DFT results

## Cd3F2Br4 [#139], biaxial ε_∥ = +1.6%, (001) plane
PBEsol results
average ε_∞: 3.350

## RhCo3 [#65]
MACE-MPA-0 (machine-learned potential) results
volume per atom: 12.0 Å³ per atom

## ordered In0.125Ga0.875N [#156]
PET-MAD-S 1.6+D3(BJ) (machine-learned potential) results
volume per atom: 11.8 Å³ per atom

## Nb5V2C3N4 [#44], biaxial ε_∥ = +1.2%, (001) plane
PBEsol results
longest C–neighbour distance in the first coordination sphere: 2.204 Å
lattice strain Δd/d_0 of the (001) planes: -0.942 %

## TiSiN2O [#8]
PBE results
avg. NN distance at the Ti site (4 neighbors): 1.930 Å

## CuSn4 [I4/mmm]
PET-OMat-S (machine-learned potential) results
volume per atom: 24.5 Å³ per atom

## 6H-SiC [P63mc], -1.2% biaxial strain in the (11-20) plane
PBEsol results
volume per atom: 10.1 Å³ per atom
measured: unstrained SiC (6-layer polytype, P63mc): volume = 10.36 Å³/atom (diffraction)

## rhombohedral gallium fluoride
PBE results
remark: without LO-TO splitting
highest Γ-point phonon frequency: 623 cm^-1

## MgScSe2I [#119], P = 1.5 GPa
r²SCAN results
lowest optical-branch frequency at the BZ center (negative for an imaginary mode): 42.63 cm^-1

## ordered Sn0.0625Ge0.0625Si0.875 [#111]
GLLB-SC results
calculated E_g^dir: 0.638 eV

## SnSSe, 2D sheet
PBE results
calculated band gap E_g: 0.96 eV

## ordered In0.375Al0.625P [#8]
PET-OMat-S (machine-learned potential) results
remark: without LO-TO splitting
highest Γ-point phonon frequency: 437 cm^-1

## α-titanium nitride bromide [#59], -1.5% [001] uniaxial strain
MACE-MPA-0+D3(BJ) (machine-learned potential) results
volume per atom: 17.8 Å³ per atom
measured: unstrained TiNBr (Pmmn): volume = 18.26 Å³/atom (diffraction)

## α-nickel(II) sulfide [#194], biaxial ε_∥ = -1.2%, (11-20) plane
PBEsol results
lowest optical-branch frequency at the BZ center (negative for an imaginary mode): 76.57 cm^-1

## ordered In0.5Al0.5P [#160], P = 8 GPa
PBEsol results
lattice parameter a: 3.895 Å
c-axis length: 19.11 Å
density ρ: 4.041 g/cc
⟨d_NN⟩: 2.342 Å
avg. NN distance at the P site (4 neighbors): 2.389 Å

## HfPtSe4 [#10], biaxial ε_∥ = -0.8%, (100) plane
MACE-MPA-0+D3(BJ) (machine-learned potential) results
volume per atom: 22.6 Å³ per atom